Computed values

NbAu$_{5}$ in No. 65
functional: DFT (PBEsol)
remark: without LO-TO splitting
top zone-centre optical mode: 171 cm⁻¹

HgSnBi2 in I-42d
functional: PET-OMat-S (machine-learned potential)
volume: 40.3 Å³/atom

HgPO2I in P21/m
functional: rVV10
remark: doubtful: it relaxed to a cell whose proportions differ from the given one's by over 8%
calculated electronic band gap: 1.18 eV

Ta$_{3}$CuZn$_{2}$ in No. 123
functional: hybrid DFT (HSE06)
volume: 15.6 Å³/atom

CsNbCl$_{6}$ in No. 148, at 4 GPa
functional: PET-MAD-S 1.6 (machine-learned potential)
lowest zone-center optical phonon frequency (negative if imaginary): 71.14 cm⁻¹

GaAl$_{2}$PSb$_{2}$ in No. 156, +2.4% biaxial strain in the (0001) plane
functional: PET-OMAD-S (machine-learned potential)
energy difference ΔE with respect to the unstrained lattice: 10.26 meV atom⁻¹
⟨σ$_{∥}$⟩ (tension positive): 2.545 GPa

WGe$_{2}$ in No. 139
functional: DFT (PBEsol)
formation enthalpy: -0.04 eV/atom

TiZnCs2Te4 in I-42m
functional: PET-OMat-S (machine-learned potential)
elastic modulus C$_{44}$: 5.77 GPa
ν (Hill average): 0.306
polycrystalline longitudinal elastic wave velocity v$_{l}$: 2.232 km s⁻¹
polycrystalline transverse sound velocity: 1.180 km s⁻¹
Debye temperature Θ$_{D}$ from the average sound velocity: 115.9 K

Pt$_{4}$Ni in No. 12
functional: hybrid DFT (HSE06)
remark: doubtful: the cell isn't fully relaxed
volume: 14.6 Å³/atom

Ga$_{4}$BAs$_{5}$ in No. 160
functional: DFT (PBEsol)
volume: 20.8 Å³/atom

BaSrCu2Si2 in P-3m1
functional: PBEsol+D3
volume: 22.6 Å³/atom

NaNCO in No. 160
functional: DFT (r2SCAN)
volume: 13.8 Å³/atom
expt.: volume 13.93 Å³/atom (diffraction)

Hg$_{5}$MnSe$_{2}$Te$_{4}$ in No. 156
functional: DFT (r2SCAN)
remark: not the ground state
formation enthalpy: -0.27 eV/atom

SSeTe2Zn4 in Cm, uniaxially strained by +3% along [010], zero transverse strain
functional: N12
energy difference ΔE with respect to the unstrained lattice: 5.536 meV atom⁻¹
uniaxial tensile stress (negative in compression): 2.656 GPa

Pb2Zn2S3Te in Pm
functional: SCAN+rVV10
calculated lowest direct bandgap: 2.007 eV

zinc-blende BeSe, at 5 GPa
functional: PBEsol+D3(BJ)
remark: without LO-TO splitting
top zone-centre optical mode: 571 cm⁻¹
expt.: BeSe (F-43m): highest zone-centre phonon 501 cm⁻¹ (film, Raman scattering)